Calculated properties

When W3ZrS6Se2 in Imm2 is calculated with rev-vdW-DF2, the atomic volume is 19.7 Å3/atom.
We ran MACE-MPA-0+D3(BJ) (machine-learned potential) on Y2TaNbO8 in P2 (4 GPa) and found that its atomic volume is 12.1 Å3/atom.
We ran MACE-MPA-0 (machine-learned potential) on Zr2WVO8 in Cmmm ((001) in-plane biaxial strain of -1.5%) and found that its atomic volume is 12.3 Å3/atom.
When 4H-SnS2 in P63mc (-0.8% biaxial strain in the (0001) plane) is calculated with CHGNet 0.3.0+D3(BJ) (machine-learned potential), the atomic volume is 22.3 Å3/atom.
We ran GGA-PBE on BiIn in P4/mmm and found that its atomic volume is 30.3 Å3/atom. Experiment gives BiIn (P4/nmm) a volume of 29.88 Å³/atom (diffraction).
When WMoS4 in P-6m2 is calculated with rev-vdW-DF2, the atomic volume is 17.9 Å3/atom.
When InScN2 in P3m1 is calculated with WC, the atomic volume is 14.7 Å3/atom.
When Ba2ZrTiO6 in Amm2 is calculated with PET-OMAD-S (machine-learned potential), the atomic volume is 13.8 Å3/atom.
We ran DFT-LDA on CaHgOS in P63mc (+1.6% biaxial strain in the (0001) plane) and found that its atomic volume is 19.3 Å3/atom.
When GeTe in Pnma is calculated with rVV10, the atomic volume is 29.1 Å3/atom. When GeTe (Fm-3m) is measured, the volume is 26.81 Å³/atom (diffraction).
When In5Sn in R32 ((0001) in-plane biaxial strain of -1%) is calculated with SevenNet-l3i5 (machine-learned potential) (remark: doubtful: it relaxed to a cell whose proportions differ from the given one's by over 8%), the atomic volume is 27.5 Å3/atom.
We ran PET-OMAD-S (machine-learned potential) on AlCNi3 in Pm-3m (+3% uniaxial strain along [110]) and found that its atomic volume is 10.5 Å3/atom.